First-principles data

| Compound | Symmetry | Case | Method | Remark | Calculated band-gap energy [eV] | lab value |
|---|---|---|---|---|---|---|
| trigonal KAsSeO6 | P312 | (11-20) slab, 9.7 Å thick layer | MS-B86bl | - | 2.92 | - |
| monoclinic scandium hafnium nitride Sc3Hf2N4 | C2/m | (001) slab, 20.2 Å thick layer | HSE06 | - | 0.00 | - |
| cubic sodium lithium cobalt hydride Na2LiCoH6 | Fm-3m | (110) slab, 4.9 Å thick layer | r2SCAN | - | 2.70 | - |
| tetragonal KN3 | I4/mcm | - | GW (G0W0 from r2SCAN) | - | 7.42 | - |
| La3InSn3 | C2/m | - | EV93 | - | 0.00 | - |
| tetragonal lanthanum antimonide La2Sb | P4/nmm | - | HSE06 | - | 0.00 | La2Sb (I4/mmm): band gap = 0 eV (a metal, no gap) |
| MoIrAl | - | (001) film, about 11 Å thick ({10-10} on the underlying hexagonal axes) | HSE06 | - | 0.00 | - |
| monoclinic yttrium iron fluoride YFeF6 | C2/m | (100) slab, 5.2 Å thick layer | LDA | - | 1.22 | - |
| triclinic Ga2MgS2Se2 | P1 | - | HSE06 | - | 3.25 | - |
| orthorhombic Al2GaAs2Sb | Imm2 | (010) slab, 6.2 Å thick layer | HSE12s | - | 0.41 | - |
| orthorhombic iron cobalt nickel boride Fe4CoNi3B4 | Amm2 | - | PBEsol+DMFT | - | 0.00 | - |
| Cs3KAu2P2 | Pm | - | MS-B86bl | - | 1.02 | - |
| rhombohedral indium sulfide In3S | R-3m | - | HSE06 | - | 0.00 | - |
| orthorhombic calcium niobium oxide CaNbO3 | Pnma | (100) slab, 11.3 Å thick layer | r2SCAN | - | 0.00 | - |
| tetragonal thorium palladium germanide ThPd2Ge2 | I4/mmm | - | MS-PBEl | - | 0.00 | - |
| cubic V-Mn-Ru-Zn compound VMnRuZn | F-43m | (110) slab, 8.3 Å thick layer | r2SCAN+rVV10 | doubtful | 0.00 | - |